Q: What does PBEsol give for hexagonal AuSrAs (space group P63/mmc, hexagonal)?
A: The crystallographic density Dx is 8.252 g/cm3, the average nearest-neighbor distance is 2.822 angstrom, the lattice parameter along the a axis is 4.453 angstrom, the unit cell dimension c is 8.427 angstrom and the mean distance between the strontium site and the 12 closest atoms is 3.324 angstrom.

In the lab, unstrained BN (P63/mmc) shows a volume of 9.04 Å³/atom (diffraction).
Q: What does rev-vdW-DF2 give for h-BN (space group P63/mmc) (+1% uniaxial strain along [11-20])?
A: The volume per atom is 8.9 Å3/atom.

Q: What does HSE06 give for PdAuZn (space group I4mm)?
A: The Debye characteristic temperature from elastic data is 206.5 K.

Q: What does vdW-DF3-opt2 give for tetragonal AuAgBeGeO4 (space group I-4, tetragonal)?
A: The electronic density of states near the Fermi level (within about 0.4 eV) is 0.340 states/eV per atom.

Q: What does LDA give for cubic CuIrScMg (space group F-43m, cubic)?
A: The volume per atom is 15.0 Å3/atom.

Q: What does HSE06 give for monoclinic Zn3MgSi4O12 (space group C2, monoclinic)?
A: The computed energy gap is 5.61 eV.

In experiments on BaAl2O4 (P63), the formation enthalpy is -2327.6 kJ/mol (298 K).
Q: What does PBEsol give for BaAl2O4 (space group Ama2)?
A: The E_f is -3.09 eV atom⁻¹.

Q: What does vdW-DF2 give for orthorhombic SiSn (space group Pmma, orthorhombic) (P = 2 GPa)?
A: The volume per atom is 28.6 Å3/atom.